Computed values

formula, space group, system, functional, remark, result, measured
Fe4PtNi3, Cmmm, -, PBEsol, -, density of states N(E) averaged over approximately E_F ± 0.2 eV 0.643 states/eV per atom; degree of spin polarisation around E_F -47.06 %; largest atomic spin magnetic moment 2.691 μB, -
alpha-Bi, -, -, LDA, doubtful: it includes the strain energy of another functional's geometry, energy relative to the Pm-3m phase -31.72 meV/atom, -
Ge2C3, "R-3m, No. 166", -, r2SCAN, -, hole eff. mass (directional harmonic avg.) 0.269 m0, -
GaVS2Se2, "Pm, No. 6", +3.6% shear strain between [001] and [010], LDA, -, magnetization M 0.00 Bohr magnetons per atom, -
CaHfH6, "R-3m, No. 166", -, PBE, -, cell volume per atom 7.6 Å³/atom, -
CuSbH4, "Cmmm, No. 65", -, rev-vdW-DF2, -, cell length a 6.285 angstrom; unit cell dimension b 7.041 angstrom; c-axis lattice parameter 2.911 angstrom; D_calc 4.881 g/cm³; avg. NN distance r_NN 1.756 angstrom, -
Mg2Be2TeSe3, R3m, -, PET-OMat-S (machine-learned potential), -, heat of formation -0.77 eV per atom, -
Ga8Se7S, "P3m1, No. 156", -, LDA, -, cell volume per atom 23.3 Å³/atom, -
In2Ga2AlN5, "R3m, No. 160", +1% uniaxial strain along [11-20], LDA, doubtful, hole eff. mass (directional harmonic avg.) 0.647 m0, -
rutile NiF2, -, -2.4% biaxial strain in the (001) plane, PBEsol, -, cell volume per atom 10.6 Å³/atom, unstrained NiF2 (P42/mnm): volume = 11.11 Å³/atom (diffraction)
Rb2ScAgBr6, "Fm-3m, No. 225", -, PBE, -, effective mass of electrons 0.52 m0, -
Hf5Al2C3, R-3m, -, SevenNet-l3i5 (machine-learned potential), -, "C44 73.29 GPa; ν_VRH 0.279; polycrystalline longitudinal elastic wave velocity v_l 4.847 km s⁻¹; speed of sound (shear waves, polycrystal) 2.686 km s⁻¹; elastic Debye temperature θ_D 353.4 K", -
Bi2FeAlO6, R3, -, SevenNet-l3i5 (machine-learned potential), -, cell volume per atom 12.1 Å³/atom, -
GeS, "Fm-3m, No. 225", -, PBE, doubtful: it includes the strain energy of another functional's geometry, heat of formation -0.22 eV per atom, "GeS (orthorhombic, Pnma): formation enthalpy = -69 kJ/mol"
rutile MgF2, "P42/mnm, No. 136", "+3% biaxial strain in the (001) plane, other dimensions held", PBE, -, E_strain 10.58 meV/atom; avg. in-plane stress (+ = tension) 5.301 GPa, -
YScAlN3, "Imm2, No. 44", -, PBEsol, -, calculated E_gap 0.46 eV, -
CoNi3Si8, "R-3m, No. 166", -1% uniaxial strain along [100], GFN1-xTB (tight binding), -, E_strain 0.302 meV/atom; stress along the uniaxial loading direction (positive for tension) -0.720 GPa, -
beta-Si3N4, -, +2% biaxial strain in the (10-10) plane, PBEsol, doubtful, E_strain 11.83 meV/atom, -
CdSiO3, "Cm, No. 8", -, r2SCAN, -, heat of formation -2.02 eV per atom, CdSiO3 (phase not stated): formation enthalpy = -1189 kJ/mol (298 K)
α-cristobalite SiO2, -, -, PBE, -, calculated smallest direct gap 5.449 eV, "SiO2 (P42/mnm): optical gap = 8.75 eV (single crystal, 290 K, optical absorption threshold)"
t-Te, -, -1% uniaxial strain along [1-100], r2SCAN+D4, -, cell volume per atom 34.4 Å³/atom, unstrained Te (P3121): volume = 33.99 Å³/atom (diffraction)
Pb4Zn2SeTe5, "Pm, No. 6", -0.8% biaxial strain in the (010) plane, PET-MAD-S 1.6 (machine-learned potential), -, E_strain 0.741 meV/atom; avg. in-plane stress (+ = tension) -0.425 GPa, -
NbCrN2, "P-6m2, No. 187", -, PBE, -, cell volume per atom 9.7 Å³/atom, -
MgZn3O4, Pc, -, BLYP, -, cell volume per atom 12.7 Å³/atom, -
Ba3SnTi2O9, "Amm2, No. 38", -, TPSS, -, cell volume per atom 13.5 Å³/atom, -
BaCaHf2O6, P4/mmm, on the lattice of SrCaHf2O6, HSE06@PBE, -, calculated smallest direct gap 5.577 eV, -
zinc-blende InAs, F-43m, +0.75% uniaxial strain along [111], LDA, -, cell volume per atom 27.5 Å³/atom, unstrained InAs (F-43m): volume = 27.79 Å³/atom (diffraction)
Fe4GeSi3, "R3, No. 146", -, r2SCAN, doubtful: it includes the strain energy of another functional's geometry, heat of formation -0.11 eV per atom, -
TiZrO4, P-4m2, at 3 GPa, SevenNet-l3i5 (machine-learned potential), -, cell volume per atom 10.7 Å³/atom, -
Al7P3As2Sb2, "R3m, No. 160", -3% biaxial strain in the (0001) plane, r2SCAN, -, cell volume per atom 22.5 Å³/atom, -
CdFe2SiO6, "P-3m1, No. 164", -, PBE, -, density of states N(E) averaged over approximately E_F ± 0.2 eV 0.439 states/eV per atom; degree of spin polarisation around E_F -48.70 %; largest atomic spin magnetic moment 2.982 μB, -
Hg7S5Se2, I-4m2, -, PBEsol, -, heat of formation -0.18 eV per atom, -